First-principles data

- TiAg<sub>2</sub>Cs<sub>2</sub>S<sub>4</sub> in C222: r²SCAN cell volume per atom 28.3 Å3/atom; vs experiment: TiAg2Cs2S4 (P42/mcm): volume = 27.35 Å³/atom (153 K, diffraction)